Computed values

YZn3N3 in No. 194 by DFT (PBEsol) (remark: without LO-TO splitting) → highest-frequency Γ mode without LO–TO splitting 613 cm⁻¹
Cs2AgBiBr6 in Fm-3m by DFT (r2SCAN) (remark: without LO-TO splitting) → highest-frequency Γ mode without LO–TO splitting 174 cm⁻¹; vs experiment: highest zone-centre phonon 177 cm⁻¹ (by Raman spectroscopy, on a single crystal)
CsRb2MgCl5 in No. 71 by DFT (PBEsol) (remark: without LO-TO splitting) → highest-frequency Γ mode without LO–TO splitting 293 cm⁻¹
MgPt2Cd in No. 139 by DFT (r2SCAN) (remark: without LO-TO splitting) → highest-frequency Γ mode without LO–TO splitting 271 cm⁻¹
CaF2 in Pnma by DFT (PBEsol) (remark: without LO-TO splitting) → highest-frequency Γ mode without LO–TO splitting 418 cm⁻¹; vs experiment: CaF2 (fluorite, Fm-3m): highest zone-centre phonon 323 cm⁻¹ (single crystal, 300 K, Raman spectroscopy)
In4GaP5 in No. 160 by PET-MAD-S 1.6 (machine-learned potential) (remark: without LO-TO splitting) → highest-frequency Γ mode without LO–TO splitting 365 cm⁻¹
KCoO2 in No. 129, ε_biax = -2% in the (001) plane by DFT (PBEsol) (remark: not the ground state; without LO-TO splitting) → highest-frequency Γ mode without LO–TO splitting 734 cm⁻¹
NaCl-type indium(III) arsenide by optB88-vdW (remark: without LO-TO splitting) → highest-frequency Γ mode without LO–TO splitting 107 cm⁻¹; vs experiment: InAs (zinc blende, F-43m): highest zone-centre phonon 218.7 cm⁻¹ (300 K, micro-Raman backscattering)